Crystal  Space group  System  Functional  Remark  Result  lab value
hexagonal Zr5Pb3Sb  P6_3/mcm  neutral Zr-site vacancy (V_Zr) (7-fold site), supercell size: 36 atoms  DFT (r2SCAN)  -  electronic density of states near the Fermi level (within about 0.4 eV) 0.558 states/eV per atom  -
trigonal In7AlAs3Sb5  P3m1  B atom occupying an Al lattice site (B_Al), substitution level 1/4  DFT-PBEsol  -  substitution energy 3.1 eV  -
monoclinic CaLi4As2  C2/m  -  CAM-B3LYP  -  computed bandgap 4.2 eV  -
tetragonal MnFe3N4  I-42m  Co atom occupying a Mn lattice site (Co_Mn), substitution level 1/4  PBEsol+DMFT  -  max. long-lived d moment (PM state) 0.975 μB; largest instantaneous d-shell magnetic moment 2.151 μB  -
trigonal PtSeTe  P3m1  neutral Te-site vacancy (V_Te) (site 1 of 5), supercell size: 45 atoms  HSE06+D3(BJ)  -  electronic density of states near the Fermi level (within about 0.4 eV) 0.250 states/eV per atom  -
orthorhombic Ca2Pt3PdSi4  C222  neutral Pt-site vacancy (V_Pt) (5-fold site), 30-site supercell, all Δμ = 0 relative to the elemental phases  DFT (r2SCAN)  doubtful  E_f 3.4 eV  -
hexagonal Hf3Zr2Ge3  P6_3/mcm  Ga atom occupying a Ge lattice site (Ga_Ge), substitution level 1/12  hybrid DFT (HSE06)  -  substitution energy 0.6 eV  -
tetragonal Ca2Ir4Ga3Al  P-4m2  neutral Ga-site vacancy (V_Ga) (4-fold site), supercell size: 30 atoms  hybrid DFT (HSE06)  -  electronic density of states near the Fermi level (within about 0.4 eV) 0.341 states/eV per atom  -
Ta2C  P-31m  (10-10) surface, 17.1 Å film  DFT-PBEsol  -  E_vac − E_F 3.6 eV  -
ZrTiGe4O12  C2  neutral Ge vacancy (site 1 of 2), 36-atom cell  r2SCAN+D3(BJ)  -  total spin magnetic moment of the cell 2 μB; maximum atom-resolved spin moment 0.531 μB  -
tetragonal ErTiSi  P4/nmm  -  v2-sregTM  -  electronic density of states near the Fermi level (within about 0.2 eV) 2.317 states/eV per atom; spin polarization P close to the Fermi level -65.57 %; maximum atom-resolved spin moment 2.701 μB  ordered moment 8.4 μB (for Er, give or take 0.5, at 2 K, by neutron diffraction, on a powder)
orthorhombic Ti3RePd10Cu2  Pmmm  -  BEEF-vdW  doubtful: it includes the strain energy of another functional's geometry  mixing enthalpy with respect to I4/mmm Ti2Pd5Cu and I4/mmm Re2Pd5Cu -3.671 meV atom⁻¹  -
orthorhombic ordered Sc0.5In0.5N  Pmma  C atom occupying a N lattice site (C_N) (next to 5 In and 1 Sc), substitution level 1/16  SevenNet-0+D3(BJ) (machine-learned potential)  -  substitution energy 1.8 eV  -
rhombohedral Hf3Ti2C2N3  R-3m  -  GAM  -  electronic density of states near the Fermi level (within about 0.4 eV) 0.307 states/eV per atom  -
cubic La2Hf3O9  I23  neutral Hf-site vacancy (V_Hf), supercell size: 28 atoms  DFT (r2SCAN)  -  total spin magnetic moment of the cell 4 μB; maximum atom-resolved spin moment 0.837 μB  -
α-molybdenum diboride  P6/mmm  neutral interstitial C atom (C_i), 24-atom simulation cell, Mo-rich chemical potentials  r2SCAN+rVV10  doubtful: it includes the strain energy of another functional's geometry  E_f 4.6 eV  -